DFT results

antifluorite beryllium carbide; PBE; formation energy -0.2 eV/atom; vs expt.: formation enthalpy -27.06 kcal/mol (298 K)
potassium triborate (KB3O5) (P21/c); PET-OMATPES (a learned potential that was trained on r2SCAN), at its own relaxed structure and not DFT's; formation energy -2.6 eV/atom; vs expt.: K2B6O10 (phase not stated): formation enthalpy -1107.4 kcal/mol (polycrystal, 298 K, solution calorimetry)
huntite-type YAB; vdW-DF3-opt2; formation energy -3.0 eV/atom
CsCl-type TmZn; r2SCAN0; formation energy -0.4 eV/atom
Na7Co2O6 (C2/c); RPBE; formation energy -1.2 eV/atom
HgSb4S8 (C2/c); r2SCAN, corrected for spin-orbit coupling; formation energy -0.3 eV/atom
Re2Al (I4/mmm); r2SCAN+rVV10; formation energy -0.3 eV/atom
Eu2O2(SO4) (C2/c); vdW-DF-cx; formation energy -2.5 eV/atom
MnGa4 (Im-3m); r2SCANh; formation energy -0.1 eV/atom
A15 Nb3Ir; r2SCANh; formation energy -0.5 eV/atom
VAu2 (Cmcm); BEEF-vdW; formation energy 0.0 eV/atom
KCu3S2 (C2/m); r2SCAN; formation energy -0.6 eV/atom
orthorhombic palladium disulfide; optB88-vdW; formation energy -0.3 eV/atom; vs expt.: formation enthalpy -81.2 kJ/mol (298 K)
cubic double perovskite barium magnesium tungstate; BEEF-vdW; formation energy -2.8 eV/atom
antifluorite sodium oxide; revPBE+D3; formation energy -1.3 eV/atom; vs expt.: formation enthalpy -414.22 kJ/mol (298.15 K)
Cs2In2(Te4O10)(TeO3)2 (P-1); vdW-DF-cx; formation energy -1.3 eV/atom
tenorite (cupric oxide); r2SCAN0; formation energy -0.9 eV/atom; vs expt.: formation enthalpy -157.3 kJ/mol (monoclinic)
C14 CaMg2; optB88-vdW; formation energy -0.1 eV/atom; vs expt.: formation enthalpy -39.4 kJ/mol, or -0.136 eV/atom (Laves phase, 298 K, acid solution calorimetry)
rock salt indium monotelluride; optB88-vdW; formation energy -0.3 eV/atom; vs expt.: InTe (I4/mcm): formation enthalpy -17.2 kcal/mol (298 K)
CsInCl3 (I4/m); RPBE; formation energy -1.5 eV/atom
CdCl2-type ferrous chloride; RPBE; formation energy -0.7 eV/atom; vs expt.: formation enthalpy -341.8 kJ/mol (298 K, review of thermochemical data)
PdPb2 (I4/mcm); revPBE; formation energy -0.2 eV/atom
fluorite-type lanthanum dihydride (Fm-3m); HSE06+D3; formation energy -0.8 eV/atom; vs expt.: formation enthalpy -49.6 kcal/mol, or -0.717 eV/atom (from dissociation pressures)
vacancy-ordered double perovskite cesium tellurium iodide; PBEsol; formation energy -0.8 eV/atom